Calculated properties

ordered InP0.4As0.6 [No. 160] by PBE => formation energy per atom -0.23 eV atom⁻¹
ordered Cd0.5Hg0.5Se [No. 156], (0001) biaxial strain, ε = +0.5% by Stillinger-Weber (force field) => strain-induced change in total energy 0.419 meV per atom, average in-plane normal stress (+ tensile, − compressive) 0.486 GPa
HgCd2S2Se [P3m1] by PET-OMat-S (machine-learned potential) => wavenumber of the lowest-lying optical phonon at the Brillouin zone centre (negative if imaginary) 27.07 1/cm
Zr2Ti2VN5 [No. 166], (0001) biaxial strain, ε = -0.8% by PBE => volume 10.4 Å3/atom
ZrMoSTe3 [No. 156] by rev-vdW-DF2 => mass density 6.474 g/cm³, mean distance to the closest neighbouring atom 2.709 Å, cell parameter a 3.630 Å, lattice parameter c 13.53 Å, average distance from the Zr site to its 3 nearest neighbors 2.541 Å
InGa6N2Sb5 [No. 160] by PBEsol => density of states N(E) averaged over approximately EF ± 0.4 eV 0.157 states/eV per atom
ordered Sr0.5Ca0.5PbSe3 [No. 121] by LDA (remark: doubtful) => density of states N(E) averaged over approximately EF ± 0.2 eV 0.132 states/eV per atom
M'-YTaO4, +2% axial strain in the [001] direction by PBEsol => cell parameter a 5.085 Å, unit-cell edge length b 5.384 Å, lattice parameter c 5.392 Å, mass density 7.571 g/cm³, mean distance to the closest neighbouring atom 1.984 Å, d_min(Y–first shell) 2.297 Å [experiment: YTaO4 (M' monoclinic, P2/c): density 7.55 g/cm³ (lightly doped phosphor); YTaO4 (P2/c): a = 5.11, c = 5.292 Å (XRD, on the paper's own axes)]
Al2PAs [R3m] by LDA => volume 21.2 Å3/atom
ordered K1.5Na1.5Cu3As2 [No. 8] by PBE+D3 (remark: doubtful: it includes the strain energy of another functional's geometry) => formation energy per atom -0.27 eV atom⁻¹
B4NAs3 [No. 25] by PET-MAD-S 1.6+D3(BJ) (machine-learned potential) => formation energy per atom -0.03 eV atom⁻¹
In2GaSb2As [Imm2] by PBEsol => bulk elastic modulus 49 GPa
ordered Nb0.5Ta0.5C [No. 123] by LDA => density of states N(E) averaged over approximately EF ± 0.2 eV 0.346 states/eV per atom, Fermi-surface average of vF 8.459 10⁵ m/s, Voigt–Reuss–Hill shear modulus 254.0 GPa, Young's modulus E in the Hill approximation 613.8 GPa, C11 667.9 GPa, C12 264.6 GPa
CsVBr3 [P63/mmc], +3% biaxial strain in the (10-10) plane by PBEsol (remark: not the ground state) => largest single-site spin moment (m_max) 2.486 μ_B, strain-induced change in total energy 5.757 meV per atom, average in-plane normal stress (+ tensile, − compressive) 0.936 GPa [experiment: unstrained CsVBr3 (CsNiCl3 type, P63/mmc): ordered moment 1.8 μB (for V, extrapolated to 0 K, neutron diffraction)]
AgLaNCl [No. 160] by HSE06@PBE => calculated direct band gap 3.624 eV
InAlO3 [No. 194] by PBE+D3(BJ) => formation energy per atom -2.31 eV atom⁻¹
zinc-blende GaAs, (110) biaxial strain, ε = -1.2% by GFN1-xTB (tight binding) => volume 23.7 Å3/atom [experiment: unstrained GaAs (F-43m): volume 22.59 Å³/atom (diffraction)]
Y2CoAl8 [No. 123], P = 15 GPa by PBE => density of states N(E) averaged over approximately EF ± 0.4 eV 0.289 states/eV per atom
ordered ZnS0.75Se0.25 [No. 156] by PET-MAD-S 1.6 (machine-learned potential) => C44 27.77 GPa, Poisson's ratio (Hill) 0.301, longitudinal wave speed cL in a polycrystal 5.078 km s⁻¹, aggregate shear-wave velocity VS 2.707 km s⁻¹, elastic Debye temperature θD 329.8 K
GeSe, freestanding sheet, uniaxially strained by +2.25% along a shortest lattice vector, transverse dimensions unchanged by PBE => electron affinity (EA) 3.53 eV
ordered Ge0.25Si0.75C [No. 160] by PBEsol => volume 10.9 Å3/atom
K2AgCoF6 [No. 225] by PET-OMat-S (machine-learned potential) => Voigt–Reuss–Hill shear modulus 14.22 GPa, Young's modulus E in the Hill approximation 38.95 GPa, C11 84.72 GPa, C12 32.02 GPa, C44 9.17 GPa, Poisson's ratio (Hill) 0.369
O3-NaCoO2 [No. 166] by GW (G0W0@PBEsol) => calculated direct band gap 1.618 eV
beta-Cu2P2O7 [C2/m] by CHGNet 0.3.0 (machine-learned potential) (remark: not the ground state) => volume 11.5 Å3/atom [experiment: volume 10.91 Å³/atom (diffraction)]